{"compound": "chalcopyrite silver aluminum sulfide", "method": "HSE06 hybrid DFT", "theoretical band gap [eV]": 3.14, "lab value": "band gap = 3.13 eV (chalcopyrite)"}
{"compound": "Al₂SrTe₄", "space_group": "I422", "method": "HSE06 hybrid DFT", "theoretical band gap [eV]": 2.21}
{"compound": "alumina", "space_group": "Cmc2₁", "system": "biaxially strained by +3% in the (001) plane", "method": "DFT-LDA", "theoretical band gap [eV]": 3.96, "lab value": "unstrained Al2O3 (phase not stated): band gap = 9.2 eV"}
{"compound": "magnesium metagermanate", "space_group": "P2₁/m", "method": "DD-RSH-CAM", "theoretical band gap [eV]": 7.00, "lab value": "MgGeO3 (Pbca): optical gap = 5.68 eV (polycrystal, 295 K, diffuse reflectance)"}
{"compound": "LuNaCs₂Br₆", "space_group": "Fm-3m", "system": "lattice parameters set to Cs₂NaLuCl₆ values", "method": "N12", "theoretical band gap [eV]": 4.53}
{"compound": "RhClI2", "space_group": "C2/m", "method": "r2SCAN+D3(BJ)", "theoretical band gap [eV]": 1.07}
{"compound": "TaAu", "space_group": "P4/nmm", "method": "MN12-L", "theoretical band gap [eV]": 0.00}
{"compound": "Mo₃TaSe₇Te", "space_group": "P3m1", "method": "DFT-LDA", "theoretical band gap [eV]": 0.00}